Calculated properties

1. Rh2RuAl4 in R3m: r²SCAN+rVV10 volume 14.3 Å^3/atom
2. SrLa2SnO6 in No. 146, R3-type order, 71% pairs of dissimilar atoms: SevenNet-l3i5 (machine-learned potential) (remark: doubtful: a label or description may not fit the structure that was computed) volume 16.3 Å^3/atom
3. ZnSnP14 in No. 62, ε_[010] = +3%, uniaxial: r2SCAN volume 21.5 Å^3/atom
4. hexagonal sodium carbonate, (0001)-plane biaxial strain: -1%: BEEF-vdW volume 12.6 Å^3/atom; vs experiment: unstrained Na2CO3 (C2/m): volume = 11.39 Å³/atom (110 K, diffraction)
5. infinite-layer SrCuO2 in No. 123: HSE06 volume 13.2 Å^3/atom
6. L12 Pt3Ag in Pm-3m, -1% uniaxial strain along [110]: PET-OMAD-S (machine-learned potential) volume 15.2 Å^3/atom; vs experiment: unstrained Pt3Ag (Pm-3m): volume = 14.83 Å³/atom (diffraction)
7. NbGeC2 in P3m1, -2% biaxial strain in the (0001) plane: PBEsol volume 12.6 Å^3/atom
8. TaMoSi in No. 62: PET-OMat-S (machine-learned potential) volume 15.5 Å^3/atom
9. La2Pt4InPb3 in P-4m2: r2SCAN volume 24.1 Å^3/atom
10. ordered Mg0.5Cd0.5Hg2P2 in No. 12: MACE-MPA-0 (machine-learned potential) volume 23.1 Å^3/atom
11. ordered Cd0.5Hg0.25Zn0.25S in No. 6, (001)-plane biaxial strain: -1.5%: SevenNet-l3i5+D3(BJ) (machine-learned potential) volume 23.6 Å^3/atom
12. CdHg3Se2Te2 in R3m, at 2 GPa: PBEsol volume 30.2 Å^3/atom
13. Cs3KF4 in R3m: r2SCAN volume 25.8 Å^3/atom
14. C4H5N3O2 in P1, at 4 GPa: PET-OMat-S+D3(BJ) (machine-learned potential) (remark: doubtful: it relaxed to a cell whose proportions differ from the given one's by over 8%) volume 7.9 Å^3/atom; vs experiment: C4H5N3O2 (P1) at ambient pressure: volume = 9.69 Å³/atom (105 K, diffraction)
15. Al3Sb2As in Cmcm, +1.2% uniaxial strain along [001]: r2SCAN volume 21.8 Å^3/atom
16. LaSc3As4Se4 in Pm, +1.5% biaxial strain in the (010) plane: r2SCAN volume 21.8 Å^3/atom
17. In5Ga2PSb6 in No. 160, (0001)-plane biaxial strain: +2%: r2SCAN volume 32.9 Å^3/atom
18. Hf3PtSe8 in No. 1, (001)-plane biaxial strain: -3%: HSE06+D3 volume 23.7 Å^3/atom
19. C6FI2N3O6 in No. 5: PET-MAD-S 1.6+D3(BJ) (machine-learned potential) volume 16.3 Å^3/atom
20. BeAu2F4 in I-42m: SCAN volume 14.1 Å^3/atom
21. Ge3Sn4 in C2/m: PBEsol volume 24.3 Å^3/atom
22. HfZr4C4N in No. 139: r2SCAN volume 12.8 Å^3/atom
23. SrPtI6 in No. 166: PET-OMat-S+D3(BJ) (machine-learned potential) volume 42.2 Å^3/atom
24. K2VFCl4 in No. 123: rSCAN volume 25.5 Å^3/atom
25. B19 MoPt, ε_[100] = +0.5%, uniaxial: HSE06 volume 14.9 Å^3/atom
26. IrB in P-6m2: PET-OMat-S (machine-learned potential) volume 10.9 Å^3/atom
27. La2Bi in I4/mmm: PBEsol volume 32.7 Å^3/atom
28. CsDyO2 in No. 166: SevenNet-0 (machine-learned potential) volume 18.8 Å^3/atom
29. AuCd2InSe4 in No. 121: HSE06 volume 28.3 Å^3/atom
30. NiPt in No. 51: MEAM (force field) volume 13.0 Å^3/atom
31. MnGa2SbO8 in No. 65: r2SCAN volume 10.2 Å^3/atom
32. Pb2LaNbO6 in No. 12: PBEsol volume 15.2 Å^3/atom